DFT results

Within GGA-PBEsol, the (100) PbSn3O8 surface (Cmmm) (6.8 Å thick film) is found to have a nearest-neighbor distance averaged over all atoms of 2.030 Å, a film thickness (nucleus to nucleus) of 6.534 Å and a shortest nearest-neighbor distance of 1.982 Å. Within r²SCAN, NaMnO2 (P-1) is found to have a highest spin magnetic moment among all atomic sites of 3.632 Bohr magnetons. Experiment gives it an ordered moment of 2.92 μB (for Mn, neutron powder diffraction). Within LDA, CoCuRh4O8 (F-43m) is found to have a magnetic moment of 0.26 μB per atom. Within GGA-PBEsol, As at the Si position (next to 3 Co, 1 Ni and 6 Si) in CoNi2Si6 (P-3m1) (1 in every 24 substituted) is found to have an a-axis lattice constant of 3.783 Å, a cell length c of 9.355 Å, an avg. dopant–NN distance (10 neighbors) of 2.566 Å and a volume change per atom of 1.231 %. Within MS2, an ultrathin sheet of Bi2Te3 (R-3m) (2-layer slab) is found to have an E_vac − E_VBM of 5.07 eV. In experiments on Bi2Te3 (R-3m), the ionisation energy is 5.3 eV (photoemission threshold). Within GGA-PBE, a neutral Ni-site vacancy in PdNiGe (P4/nmm) (supercell of 24 atoms) is found to have an average outward relaxation of the first-neighbor shell around the defect of -0.047 Å and a maximum displacement of a host atom from its unrelaxed position of 0.073 Å. Within PET-OMat-S (machine-learned potential), an ultrathin sheet of Sn3S2 (P21/m) (1L) (remark: doubtful: it includes the strain energy of another functional's geometry) is found to have a ΔH_f of -0.18 eV/atom. BaSrZr2O6 (Imm2) was studied in GGA-PBE, where its electron band mass equals 0.66 mₑ. Within PET-OMat-S (machine-learned potential), Zr substituting for Ti (site 1 of 2) in MgCdTi2O6 (R3) (1 in 8) is found to have a ΔE_sub of -0.73 eV. Within PET-OMat-S+D3(BJ) (machine-learned potential), CdSnS2 (R3m) (remark: without LO-TO splitting) is found to have a highest Γ-point phonon frequency of 300 cm-1. Within PET-OMAD-S (machine-learned potential), the (100) Mg3NP surface (Pnma) (11.8 Å thick film) is found to have a γ_surf of 1.11 J/m². Within LDA, a thin film exposing the (100) face of CaPd2As2 (thickness ≈ 9 Å, indices referred to the ordered cell, Ge substituted for the outermost As) (remark: doubtful) is found to have a density of electronic states g(E) within roughly 0.2 eV on either side of the Fermi level of 0.545 states/eV per atom. Within GGA-PBE, Na2BiSbO6 (R3) is found to have a volume per atom of 14.4 Å³/atom. YNbO4 (P21) was studied in GGA-PBEsol, where its electron band mass equals 1.48 mₑ. Within revPBE, the (100) surface of TiWNi4 (C2/m) (15.4 Å film) is found to have a density of electronic states g(E) within roughly 0.2 eV on either side of the Fermi level of 0.831 states/eV per atom. Within optB88-vdW, the (110) surface of Al2Ru (Fm-3m) (4.1 Å film) is found to have a calculated energy band gap of 0.00 eV. When bulk Al2Ru (Fddd) is measured, the band gap is 0.3 eV (polycrystal, 95% dense, Arrhenius fit of resistivity above 500 K). Ta at the Ti position (site 3 of 4) in TiSiC2 (P3m1) (1 in every 12 substituted) was studied in SevenNet-l3i5 (machine-learned potential), where its ΔE_sub equals 0.35 eV. Within GGA-PBE, the (111) beta-PbF2 surface (3.5 Å thick film) is found to have an EA of 3.27 eV. Within PET-OMat-S (machine-learned potential), CaZn2AsP (P3m1) is found to have a volume per atom of 20.4 Å³/atom. Neutral interstitial S in Al4Se3S (Cm) (32-atom cell, μ_i = μ_i(pure element)) was studied in PET-OMat-S+D3(BJ) (machine-learned potential), where its defect formation energy equals -1.20 eV. An ultrathin sheet of BiSbSe2Te (R3m) (3-layer slab) was studied in PBE+D3, where its E_vac − E_VBM equals 5.39 eV. Within HSE06@PBE, an ultrathin sheet of In3GaTe4 (Pm) (2-layer slab) (remark: doubtful) is found to have an EA of 3.90 eV. Within HSE06@PBE, a neutral S vacancy (next to 3 In) in InGa3Se2S2 (P3m1) (32-atom cell) is found to have a calculated widest band gap in the vicinity of the Fermi level of 1.011 eV and a calculated HOMO-LUMO gap of 1.011 eV. Within LDA+SOC, ZrBr3 (P63/mcm) (remark: doubtful) is found to have a density of electronic states g(E) within roughly 0.4 eV on either side of the Fermi level of 0.345 states/eV per atom. An ultrathin sheet of Sb4PTe5 (well-separated dopants) was studied in LDA (remark: doubtful), where its workfunction equals 5.38 eV. Within HSE06@PBE, the (11-20) β-NaS surface (11.2 Å thick film) is found to have a calculated energy band gap of 2.29 eV. Hf2Ti3MoN6 (Cm) was studied in PET-OMat-S (machine-learned potential), where its volume per atom equals 10.5 Å³/atom. An ultrathin sheet of HfTiSi2Te8 was studied in r²SCAN, where its ΔH_f equals -0.43 eV/atom. A sheet of NbSSe (P63mc) (3 layers) was studied in PBE+rVV10L (remark: doubtful: it includes the strain energy of another functional's geometry), where its cleaving energy equals 0.30 J/m². Within GGA-PBEsol, the (11-20) surface of Li2TaNbO6 (R-3) (7.7 Å film) is found to have an E_vac − E_VBM of 6.96 eV. ReW2O9 (P-3m1) was studied in GGA-PBEsol, where its volume per atom equals 13.4 Å³/atom. Within HSE06@PBE, the (11-20) CdZnSe2 surface (P3m1) (8.3 Å thick film) is found to have a calculated smallest direct gap of 2.601 eV. Experimentally, bulk CdZnSe2 (alloy, F-43m) has a band gap of 2.1 eV (experimental value quoted from Adachi's 2009 compilation).